## indium(II) sulfide in I4/mmm, No. 139, start: HSE06
GW (G0W0@HSE06) results
theoretical band gap: 0.80 eV
measured: InS (orthorhombic, Pnnm): band gap = 1.9 eV

## rubidium sodium silver antimonide RbNa2Ag3Sb2 in R-3m, No. 166
r2SCAN+rVV10 results
calculated density: 5.32 g/cc
formation energy with respect to competing phases: -5 meV per atom
cohesion energy: 2.63 eV/atom

## AuBe in P213
isotropic Eliashberg theory in PBEsol results
isotropic Eliashberg Tc: 3.2 K
measured: superconducting temperature = 3.2 K (by electrical resistivity, on a polycrystal)

## lithium niobium boride LiNbB4 in P6/mmm, No. 191
phonons alone in PBEsol, at 300 K results
electronic mean free path ℓ at T = 300 K: 34.9 nm

## half-Heusler TiRuSb in F-43m
r2SCAN meta-GGA results
calculated density: 7.82 g/cc
formation energy with respect to competing phases: 92 meV per atom
cohesion energy: 5.04 eV/atom
D(EF): 1.00 per eV per atom

## silicon(IV) oxide in C2/m, No. 12
r2SCAN+rVV10 results
V/N: 12.4 Å3/atom
measured: SiO2 (P3221): volume = 12.56 Å³/atom (298 K, diffraction)

## lanthanum orthoborate in R3m, No. 160
r2SCAN, for one domain at 0 K results
unsigned longitudinal piezoelectric modulus d in the c direction: 15.2 pC/N

## CsTh2Te6 in Immm
r2SCAN, from the optical spectrum results
free-carrier plasma energy: 3.65 eV

## KNbB2O6 in Pmn2_1, No. 31
r2SCAN+rVV10 results
static k value: 10.1

## sodium nickel sulfide Na2Ni3S4 in Fmmm, No. 69, gap: HSE06, wavelength: 589, thickness: 500
r2SCAN meta-GGA results
theoretical EP at the smallest direct gap: 0.00 eV

## cubic perovskite cesium cadmium tribromide in Pm-3m, No. 221, temperature: 300
self-consistent phonons (a learned potential corrected by r2SCAN, on DFT's structure as the potential relaxed it when warm) results
minimum static SCPH frequency in the supercell at 300 K with a machine-learned potential corrected to r2SCAN: 20 cm-1
static frequency of the softest cell-doubling mode at 300 K (SCPH, r2SCAN-corrected potential): 20 cm-1
lowest static optical phonon frequency at Γ (SCPH, r²SCAN-corrected potential, 300 K): 42 cm-1
SCPH static frequency of the lowest Γ-point optical mode (if polar) at 300 K with an r2SCAN-corrected MLIP: 42 cm-1
anharmonicity metric σA (SCPH, T = 300 K, relaxed with an MLFF corrected to the r2SCAN level): 0.44
vibrational contribution to the free energy at 300 K by SCPH with an interatomic potential corrected to the r2SCAN level: -88.0 meV per atom

## Pb2SnIF5 in Cm, No. 8
r2SCAN meta-GGA results
static k value: 42.2

## sodium lithium palladium hydride NaLi3PdH4 in P-43m, No. 215
r2SCAN meta-GGA results
highest zone-centre vibrational wavenumber excluding the longitudinal-optical (LO) shift: 1351 cm-1
frequency ω of the phonon with the highest infrared intensity: 634 cm-1
IR intensity ratio I_max/ΣI: 65 %
integrated molar absorption coefficient of the strongest IR line: 4138 km/mol per formula unit
ΣI_IR/V (all modes): 53.41 km/mol per Å³

## Y2BiPa3O12 in Cmmm
HSE06 hybrid DFT results
theoretical minimum direct band gap: 3.31 eV

## PdPo3Te2 in P-3m1
r2SCAN meta-GGA results
enthalpy of formation: -0.12 eV/atom

## YPtAl intermetallic in Pnma, No. 62
r2SCAN meta-GGA results
net spin moment: 0.00 μB/atom